First-principles data

* Ba3Ti2PbO9 (Amm2): GGA-PBE electron band mass 0.55 m0
* BeBrCl (Ima2), +2% uniaxial strain along [001]: GLLB-SC electron band mass 0.52 m0
* 3C-silicon carbide, under uniaxial strain of +3% in the [110] direction, other dimensions fixed: LDA (VWN) electron band mass 0.30 m0; vs expt.: unstrained SiC (zincblende, F-43m): electron mass = 0.31 m_e
* W3MoSe8 (#44): GFN1-xTB (tight binding) (remark: doubtful) electron band mass 0.72 m0
* Mg2SnSiO6 (#146): r²SCAN electron band mass 0.40 m0
* CdZnTe2 (#156): revPBE electron band mass 0.09 m0
* HfZrGe2O8 (I-4), on the lattice of HfZrSi2O8: GGA-PBE electron band mass 0.92 m0
* InTaN2F2 (P-4m2): rev-vdW-DF2 electron band mass 0.29 m0
* W2S3Te (#156), +1% axial strain in the [1-100] direction: rev-vdW-DF2 electron band mass 0.44 m0
* Li6CdCl8 (#225): DFT-LDA electron band mass 0.42 m0
* MgCdZn4O6 (#156), +1% axial strain in the [1-100] direction: DFT-LDA (remark: doubtful: the gap is so narrow that the bands may be inverted) electron band mass 0.13 m0
* calcite-type sodium nitrate: DFT-LDA electron band mass 2.43 m0
* HfMoO5 (#6): GGA-PBE (remark: doubtful) electron band mass 0.77 m0
* GaBP2 (#156): rSCAN electron band mass 0.32 m0
* HfPtS4 (#10), +1.6% axial strain in the [001] direction: DFT-LDA electron band mass 0.41 m0
* In3AlP4 (#215), ε_biax = +1.2% in the (001) plane: WC electron band mass 0.10 m0
* Li2BeSiO4 (lithium beryllium silicate) (#20), ε_biax = -1% in the (001) plane: GGA-PBEsol electron band mass 0.57 m0
* zinc-blende SiGe, -1% axial strain in the [111] direction: GFN1-xTB (tight binding) (remark: doubtful: the gap is so narrow that the bands may be inverted) electron band mass 0.31 m0
* half-Heusler TiCoSb (F-43m), at 4 GPa: GGA-PBEsol electron band mass 2.02 m0
* NaLiGa2Se4 (#20), under uniaxial strain of +1.5% in the [010] direction, other dimensions fixed: GGA-PBEsol electron band mass 0.24 m0
* ScInGa2O6 (#146), +4.5% [1-100]/[11-20] shear strain: GGA-PBEsol electron band mass 0.29 m0
* Zn3InGaO6 (#160), ε_biax = +2.4% in the (0001) plane: GGA-PBEsol (remark: doubtful: the differences between the cells may be largely numerical noise or rounding) electron band mass 0.17 m0; vs expt.: unstrained Zn3InGaO6 (R-3m): electron mass = 0.2 m_e (Seebeck coefficient against carrier density)
* SiO2 (silica) (#63), ε_biax = -0.5% in the (100) plane: GGA-PBEsol electron band mass 0.62 m0; vs expt.: SiO2 (amorphous): electron mass = 0.5 m_e (film, tunnelling effective mass, thermally grown thin oxide, Fowler-Nordheim tunnelling)
* K4OI2 (#139), ε_biax = +2% in the (100) plane: GGA-PBE (remark: doubtful: the differences between the cells may be largely numerical noise or rounding) electron band mass 0.35 m0